Simulation summary

We ran r2SCAN meta-GGA on Ag3VO4 (P1) and found that its density is 6.03 g/cm³, its energy above competing phases is 50 meV/atom and its cohesive energy is 4.29 eV/atom.
When HfONH (Pnma) is calculated with HSE06 hybrid DFT, the computed least direct gap is 4.30 eV.
When Cs2PdI6 (I4/mmm) is calculated with HSE06 hybrid DFT, the computed band gap is 1.03 eV.
We ran a test of r²SCAN+rVV10's magnetic order (no splitting calculated) on Cu2(CO3)Br2 (P2/c) and found that its mean altermagnetic splitting in HSE06 is 0.000 eV.
When YbScAs (P-62m) (ISPIN = 1) is calculated with r2SCAN meta-GGA, the formation energy is -1.05 eV per atom.
When Fe2CoPtN (P4/mmm) is calculated with r2SCAN meta-GGA, the volume is 11.3 Å³ per atom.
When GaTaO4 (Cmmm) is calculated with DFT (PBEsol), the volume is 10.9 Å³ per atom.
When AsHBr2 (P2_1/c) is calculated with HSE06 hybrid DFT, the computed band gap is 3.36 eV.
We ran r2SCAN meta-GGA on Ag2P3 (C2/m) and found that its density is 5.24 g/cm³, its energy above competing phases is 14 meV/atom and its cohesive energy is 3.21 eV/atom. In experiments on Ag2P3 (phase not stated), the density is 4.63 g/cm³ (293 K).
When SbBrCl2F6 (P-1) is calculated with r²SCAN+D4, the computed band gap is 2.29 eV.
When Cs2Ta3I6Cl3 (C2/m) is calculated with HSE06 hybrid DFT, the computed least direct gap is 1.73 eV and the computed band gap with spin-orbit coupling is 1.63 eV.
We ran r2SCAN meta-GGA on Y3C4S (I4/mmm) and found that its density is 4.48 g/cm³, its cohesive energy is 6.57 eV/atom and its states at Fermi level is 0.301 per eV per atom.
We ran r²SCAN+U+rVV10 on Cs2LiMoCl6 (Imm2) and found that its density is 3.53 g/cm³ and its energy above competing phases is 30 meV/atom.
When Cs2GdGaO4 (I-4) is calculated with r2SCAN meta-GGA, the volume is 21.0 Å³ per atom.
We ran HSE06 hybrid DFT on NaCuS (P4/nmm) and found that its volume is 16.9 Å³ per atom.
We ran r2SCAN meta-GGA on Tl2HgSnTe4 (I-42m) and found that its formation energy is -0.30 eV per atom.
When NaAgP2S6 (C2) is calculated with HSE06 hybrid DFT, the computed band gap is 2.55 eV.
We ran r²SCAN+D4 on (SBrF2)(AsF6) (P21) and found that its formation energy is -1.88 eV per atom.
We ran HSE06+D3 on Sr2Cd3I10 (C2/m) and found that its computed band gap is 2.34 eV.
When KAu3S2 (R-3m) is calculated with HSEsol, the formation energy is -0.46 eV per atom.
We ran DFT (PBE) on Nb4N5 (I4/m) and found that its bulk modulus is 273 GPa.
We ran r2SCAN meta-GGA on Gd3IrAuIn (P3m1) and found that its density is 11.48 g/cm³, its cohesive energy is 4.87 eV/atom and its states at Fermi level is 0.48 per eV per atom.
We ran DD-r²SCANH with spin-orbit coupling on Zn2P2S6 (C2/m) and found that its computed band gap is 3.62 eV. As measured, it has a band gap of 3.5 eV.
We ran DFT (PBE) on LaOs2B2 (Fddd) and found that its magnetic moment is 0.00 μB per atom.
When FeTcF6 (P-1) is calculated with r²SCAN+U, the computed least direct gap is 2.45 eV.
We ran r2SCAN meta-GGA on Fe8Co2Be5Si5 (I4/m) (no spin) and found that its computed band gap is 0.00 eV.
When Sr2MnMoO6 (P21/c) is calculated with r²SCAN+U, the magnetic moment is 0.00 μB per atom.
We ran r2SCAN meta-GGA on GaMoO3 (P-1) and found that its density is 6.77 g/cm³, its energy above competing phases is 85 meV/atom and its cohesive energy is 5.31 eV/atom.
When CdMnWI7 (C2/m) is calculated with r²SCAN+U+rVV10, the volume is 35.7 Å³ per atom.
We ran r2SCAN meta-GGA on LaOF (F-43m) and found that its volume is 15.8 Å³ per atom. When LaOF (R-3m) is measured, the volume is 15.96 Å³/atom (diffraction).
We ran r²SCAN+U on K3SrCo4O8 (P-4) and found that its volume is 14.5 Å³ per atom.
We ran r²SCAN+U on SrLaFeTiO6 (F-43m) and found that its computed least direct gap is 2.52 eV.